{"formula": "Ca₆Sn₂NF", "sg": "Fm3̄m, cubic", "xc": "Boltzmann equation in r2SCAN", "ratio of coherence conductivity κc to total lattice thermal conductivity κL at 300 K (BTE with the r2SCAN functional) [%]": 8.42, "lattice thermal conductivity anisotropy ratio κ_max/κ_min at 300 K (BTE, r2SCAN)": 1.00, "lattice thermal conductivity along the least conductive direction at 300 K (BTE, r2SCAN) [W/m-K]": 3.48, "mean fractional phonon linewidth at T = 300 K from r²SCAN Boltzmann transport calculations [%]": 2.41, "directionally averaged lattice thermal conductivity κL at 300 K from the r2SCAN phonon BTE [W/m-K]": 3.48}
{"formula": "Cd₂ZnSe₃", "sg": "Cc, monoclinic", "expt.": "Cd2ZnSe3 (alloy, P63mc): thermal conductivity = 2.449 W/(m K) (295 K, photopyroelectric diffusivity and effusivity)", "xc": "Boltzmann equation in r2SCAN+rVV10", "ratio of coherence conductivity κc to total lattice thermal conductivity κL at 300 K (BTE with the r2SCAN functional) [%]": 3.35, "lattice thermal conductivity anisotropy ratio κ_max/κ_min at 300 K (BTE, r2SCAN)": 1.14, "lattice thermal conductivity along the least conductive direction at 300 K (BTE, r2SCAN) [W/m-K]": 3.92, "mean fractional phonon linewidth at T = 300 K from r²SCAN Boltzmann transport calculations [%]": 2.32, "directionally averaged lattice thermal conductivity κL at 300 K from the r2SCAN phonon BTE [W/m-K]": 4.13}
{"formula": "MgBePb₂As₄", "sg": "I4̄, tetragonal", "xc": "Boltzmann equation in r2SCAN+rVV10", "ratio of coherence conductivity κc to total lattice thermal conductivity κL at 300 K (BTE with the r2SCAN functional) [%]": 0.48, "mean fractional phonon linewidth at T = 300 K from r²SCAN Boltzmann transport calculations [%]": 0.84}
{"formula": "Na₅TaO₅", "sg": "C2/c, monoclinic", "xc": "Boltzmann equation in r2SCAN", "ratio of coherence conductivity κc to total lattice thermal conductivity κL at 300 K (BTE with the r2SCAN functional) [%]": 14.80, "maximum-to-minimum directional phonon thermal conductivity ratio at 300 K from the r²SCAN functional": 1.4, "lowest directional κL at 300 K (r2SCAN) [W/m-K]": 2.64, "mean fractional phonon linewidth ⟨Γ/ω⟩ at T = 300 K from r²SCAN [%]": 3.3, "directionally averaged lattice thermal conductivity κL at 300 K from the r2SCAN phonon BTE [W/m-K]": 3.07}
{"formula": "Cu₂SiTe₂Se", "sg": "Cmc2₁, orthorhombic", "xc": "Boltzmann equation in r2SCAN", "ratio of coherence conductivity κc to total lattice thermal conductivity κL at 300 K (BTE with the r2SCAN functional) [%]": 1.92, "lattice thermal conductivity anisotropy ratio κ_max/κ_min at 300 K (BTE, r2SCAN)": 1.06, "lattice thermal conductivity along the least conductive direction at 300 K (BTE, r2SCAN) [W/m-K]": 4.84, "mean fractional phonon linewidth ⟨Γ/ω⟩ at T = 300 K from r²SCAN [%]": 1.5, "directionally averaged lattice thermal conductivity κL at 300 K from the r2SCAN phonon BTE [W/m-K]": 4.96}
{"formula": "LiTlPbO₄", "sg": "Imma, orthorhombic", "xc": "Boltzmann equation in r2SCAN", "ratio of coherence conductivity κc to total lattice thermal conductivity κL at 300 K (BTE with the r2SCAN functional) [%]": 12.61, "lattice thermal conductivity anisotropy ratio κ_max/κ_min at 300 K (BTE, r2SCAN)": 1.27, "lattice thermal conductivity along the least conductive direction at 300 K (BTE, r2SCAN) [W/m-K]": 2.90, "mean fractional phonon linewidth at T = 300 K from r²SCAN Boltzmann transport calculations [%]": 6.90, "r2SCAN direction-averaged lattice thermal conductivity κL at 300 K [W/m-K]": 3.22}
{"formula": "HgBeSe2", "sg": "I-42d", "xc": "Boltzmann equation in r2SCAN", "ratio of coherence conductivity κc to total lattice thermal conductivity κL at 300 K (BTE with the r2SCAN functional) [%]": 8.34, "lattice thermal conductivity anisotropy ratio κ_max/κ_min at 300 K (BTE, r2SCAN)": 1.10, "lattice thermal conductivity along the least conductive direction at 300 K (BTE, r2SCAN) [W/m-K]": 1.41, "mean fractional phonon linewidth at T = 300 K from r²SCAN Boltzmann transport calculations [%]": 3.19, "directionally averaged lattice thermal conductivity κL at 300 K from the r2SCAN phonon BTE [W/m-K]": 1.51}
{"formula": "ordered Hg₀.₂Cd₀.₈Te", "sg": "R3m, rhombohedral", "xc": "Boltzmann equation in r2SCAN+rVV10", "ratio of coherence conductivity κc to total lattice thermal conductivity κL at 300 K (BTE with the r2SCAN functional) [%]": 8.00, "lattice thermal conductivity anisotropy ratio κ_max/κ_min at 300 K (BTE, r2SCAN)": 1.48, "lattice thermal conductivity along the least conductive direction at 300 K (BTE, r2SCAN) [W/m-K]": 0.99, "mean fractional phonon linewidth at T = 300 K from r²SCAN Boltzmann transport calculations [%]": 4.70, "directionally averaged lattice thermal conductivity κL at 300 K from the r2SCAN phonon BTE [W/m-K]": 1.30}
{"formula": "RuSi₂", "sg": "Cmce, orthorhombic", "xc": "Boltzmann equation in r2SCAN", "ratio of coherence conductivity κc to total lattice thermal conductivity κL at 300 K (BTE with the r2SCAN functional) [%]": 2.38, "maximum-to-minimum directional phonon thermal conductivity ratio at 300 K from the r²SCAN functional": 1.14, "lowest directional κL at 300 K (r2SCAN) [W/m-K]": 18.79, "mean fractional phonon linewidth ⟨Γ/ω⟩ at T = 300 K from r²SCAN [%]": 0.4, "directionally averaged lattice thermal conductivity κL at 300 K from the r2SCAN phonon BTE [W/m-K]": 19.93}
{"formula": "ordered InAs₀.₇₅P₀.₂₅", "sg": "P4̄3m, cubic", "xc": "Boltzmann equation in r2SCAN+rVV10", "ratio of coherence conductivity κc to total lattice thermal conductivity κL at 300 K (BTE with the r2SCAN functional) [%]": 1.00, "lattice thermal conductivity anisotropy ratio κ_max/κ_min at 300 K (BTE, r2SCAN)": 1.00, "lattice thermal conductivity along the least conductive direction at 300 K (BTE, r2SCAN) [W/m-K]": 29.28, "mean fractional phonon linewidth at T = 300 K from r²SCAN Boltzmann transport calculations [%]": 0.90, "direction-averaged lattice thermal conductivity κL at 300 K from dispersion-corrected r2SCAN [W/m-K]": 29.28}
{"formula": "ordered Mg₀.₅Zn₀.₅S", "sg": "P4̄m2, tetragonal", "xc": "Boltzmann equation in r2SCAN", "ratio of coherence conductivity κc to total lattice thermal conductivity κL at 300 K (BTE with the r2SCAN functional) [%]": 0.51, "maximum-to-minimum directional phonon thermal conductivity ratio at 300 K from the r²SCAN functional": 1.26, "lowest directional κL at 300 K (r2SCAN) [W/m-K]": 15.1, "mean fractional phonon linewidth ⟨Γ/ω⟩ at T = 300 K from r²SCAN [%]": 1.0, "directionally averaged lattice thermal conductivity κL at 300 K from the r2SCAN phonon BTE [W/m-K]": 17.67}
{"formula": "BiGaTeO6", "sg": "P312", "xc": "Boltzmann equation in r2SCAN", "ratio of coherence conductivity κc to total lattice thermal conductivity κL at 300 K (BTE with the r2SCAN functional) [%]": 4.51, "lattice thermal conductivity anisotropy ratio κ_max/κ_min at 300 K (BTE, r2SCAN)": 1.26, "lattice thermal conductivity along the least conductive direction at 300 K (BTE, r2SCAN) [W/m-K]": 4.69, "mean fractional phonon linewidth at T = 300 K from r²SCAN Boltzmann transport calculations [%]": 1.65, "r2SCAN direction-averaged lattice thermal conductivity κL at 300 K [W/m-K]": 5.5}
{"formula": "PbAuO2", "sg": "P-1", "xc": "Boltzmann equation in r2SCAN", "ratio of coherence conductivity κc to total lattice thermal conductivity κL at 300 K (BTE with the r2SCAN functional) [%]": 5.08, "lattice thermal conductivity anisotropy ratio κ_max/κ_min at 300 K (BTE, r2SCAN)": 2.11, "lattice thermal conductivity along the least conductive direction at 300 K (BTE, r2SCAN) [W/m-K]": 1.76, "mean fractional phonon linewidth at T = 300 K from r²SCAN Boltzmann transport calculations [%]": 2.93, "r2SCAN direction-averaged lattice thermal conductivity κL at 300 K [W/m-K]": 2.72}
{"formula": "AgMg₂GaSe₄", "sg": "I4̄2m, tetragonal", "xc": "Boltzmann equation in r2SCAN", "ratio of coherence conductivity κc to total lattice thermal conductivity κL at 300 K (BTE with the r2SCAN functional) [%]": 3.72, "lattice thermal conductivity anisotropy ratio κ_max/κ_min at 300 K (BTE, r2SCAN)": 1.05, "lattice thermal conductivity along the least conductive direction at 300 K (BTE, r2SCAN) [W/m-K]": 2.44, "mean fractional phonon linewidth at T = 300 K from r²SCAN Boltzmann transport calculations [%]": 1.95, "directionally averaged lattice thermal conductivity κL at 300 K from the r2SCAN phonon BTE [W/m-K]": 2.52}
{"formula": "Y₂ZrO₅", "sg": "Pnma, orthorhombic", "xc": "Boltzmann equation in r2SCAN", "ratio of coherence conductivity κc to total lattice thermal conductivity κL at 300 K (BTE with the r2SCAN functional) [%]": 10.01, "lattice thermal conductivity anisotropy ratio κ_max/κ_min at 300 K (BTE, r2SCAN)": 1.31, "lattice thermal conductivity along the least conductive direction at 300 K (BTE, r2SCAN) [W/m-K]": 5.85, "mean fractional phonon linewidth ⟨Γ/ω⟩ at T = 300 K from r²SCAN [%]": 1.9, "directionally averaged lattice thermal conductivity κL at 300 K from the r2SCAN phonon BTE [W/m-K]": 6.76}
{"formula": "ordered AgIn₀.₅Al₀.₅Se₂", "sg": "I4̄, tetragonal", "xc": "Boltzmann equation in r2SCAN+rVV10", "ratio of coherence conductivity κc to total lattice thermal conductivity κL at 300 K (BTE with the r2SCAN functional) [%]": 24.00, "lattice thermal conductivity anisotropy ratio κ_max/κ_min at 300 K (BTE, r2SCAN)": 1.21, "lattice thermal conductivity along the least conductive direction at 300 K (BTE, r2SCAN) [W/m-K]": 0.44, "mean fractional phonon linewidth at T = 300 K from r²SCAN Boltzmann transport calculations [%]": 6.10, "directionally averaged lattice thermal conductivity κL at 300 K from the r2SCAN phonon BTE [W/m-K]": 0.50}
{"formula": "ordered CuGaTe₁.₅S₀.₅", "sg": "C2, monoclinic", "xc": "Boltzmann equation in r2SCAN", "ratio of coherence conductivity κc to total lattice thermal conductivity κL at 300 K (BTE with the r2SCAN functional) [%]": 0.92, "lattice thermal conductivity anisotropy ratio κ_max/κ_min at 300 K (BTE, r2SCAN)": 1.07, "lattice thermal conductivity along the least conductive direction at 300 K (BTE, r2SCAN) [W/m-K]": 7.02, "mean fractional phonon linewidth at T = 300 K from r²SCAN Boltzmann transport calculations [%]": 1.51, "directionally averaged lattice thermal conductivity κL at 300 K from the r2SCAN phonon BTE [W/m-K]": 7.19, "isotropically averaged lattice contribution to the thermal conductivity for a crystallite size of 20 nm at 300 K (DFT, r2SCAN) [W/m-K]": 1.69}
{"formula": "orthorhombic perovskite CaHfO₃", "xc": "Boltzmann equation in r2SCAN", "ratio of coherence conductivity κc to total lattice thermal conductivity κL at 300 K (BTE with the r2SCAN functional) [%]": 10.00, "lattice thermal conductivity anisotropy ratio κ_max/κ_min at 300 K (BTE, r2SCAN)": 1.17, "lattice thermal conductivity along the least conductive direction at 300 K (BTE, r2SCAN) [W/m-K]": 4.47, "mean fractional phonon linewidth at T = 300 K from r²SCAN Boltzmann transport calculations [%]": 2.30, "r2SCAN direction-averaged lattice thermal conductivity κL at 300 K [W/m-K]": 4.9}
{"formula": "LuTa₃O₉", "sg": "P2₁/m, monoclinic", "xc": "Boltzmann equation in r2SCAN", "ratio of coherence conductivity κc to total lattice thermal conductivity κL at 300 K (BTE with the r2SCAN functional) [%]": 10.39, "lattice thermal conductivity anisotropy ratio κ_max/κ_min at 300 K (BTE, r2SCAN)": 1.67, "lowest directional κL at 300 K (r2SCAN) [W/m-K]": 4.64, "mean fractional phonon linewidth at T = 300 K from r²SCAN Boltzmann transport calculations [%]": 2.22, "directionally averaged lattice thermal conductivity κL at 300 K from the r2SCAN phonon BTE [W/m-K]": 5.74}
{"formula": "Y₃RuO₇", "sg": "C222₁, orthorhombic", "xc": "Boltzmann equation in r2SCAN", "ratio of coherence conductivity κc to total lattice thermal conductivity κL at 300 K (BTE with the r2SCAN functional) [%]": 32.00, "mean fractional phonon linewidth at T = 300 K from r²SCAN Boltzmann transport calculations [%]": 6.40}
{"formula": "half-Heusler TiPtSn", "sg": "F-43m", "xc": "Boltzmann equation in r2SCAN", "ratio of coherence conductivity κc to total lattice thermal conductivity κL at 300 K (BTE with the r2SCAN functional) [%]": 0.42, "lattice thermal conductivity anisotropy ratio κ_max/κ_min at 300 K (BTE, r2SCAN)": 1.00, "lowest directional κL at 300 K (r2SCAN) [W/m-K]": 18.6, "mean fractional phonon linewidth at T = 300 K from r²SCAN Boltzmann transport calculations [%]": 0.55, "directionally averaged lattice thermal conductivity κL at 300 K from the r2SCAN phonon BTE [W/m-K]": 18.57}
{"formula": "Ca3IrO6", "sg": "R-3", "xc": "Boltzmann equation in r2SCAN", "ratio of coherence conductivity κc to total lattice thermal conductivity κL at 300 K (BTE with the r2SCAN functional) [%]": 5.00, "mean fractional phonon linewidth ⟨Γ/ω⟩ at T = 300 K from r²SCAN [%]": 1.5}
{"formula": "Hf₂(CN₂)N₂", "sg": "P3̄m1, trigonal", "xc": "Boltzmann equation in r2SCAN", "ratio of coherence conductivity κc to total lattice thermal conductivity κL at 300 K (BTE with the r2SCAN functional) [%]": 5.95, "lattice thermal conductivity anisotropy ratio κ_max/κ_min at 300 K (BTE, r2SCAN)": 1.28, "lattice thermal conductivity along the least conductive direction at 300 K (BTE, r2SCAN) [W/m-K]": 2.95, "mean fractional phonon linewidth at T = 300 K from r²SCAN Boltzmann transport calculations [%]": 3.68, "directionally averaged lattice thermal conductivity κL at 300 K from the r2SCAN phonon BTE [W/m-K]": 3.49, "isotropically averaged lattice contribution to the thermal conductivity for a crystallite size of 20 nm at 300 K (DFT, r2SCAN) [W/m-K]": 2.21}
{"formula": "Ba₃Sn₂O₇", "sg": "I4/mmm, tetragonal", "xc": "Boltzmann equation in r2SCAN", "ratio of coherence conductivity κc to total lattice thermal conductivity κL at 300 K (BTE with the r2SCAN functional) [%]": 5.46, "maximum-to-minimum directional phonon thermal conductivity ratio at 300 K from the r²SCAN functional": 1.88, "lowest directional κL at 300 K (r2SCAN) [W/m-K]": 3.32, "mean fractional phonon linewidth ⟨Γ/ω⟩ at T = 300 K from r²SCAN [%]": 2.3, "directionally averaged lattice thermal conductivity κL at 300 K from the r2SCAN phonon BTE [W/m-K]": 5.28}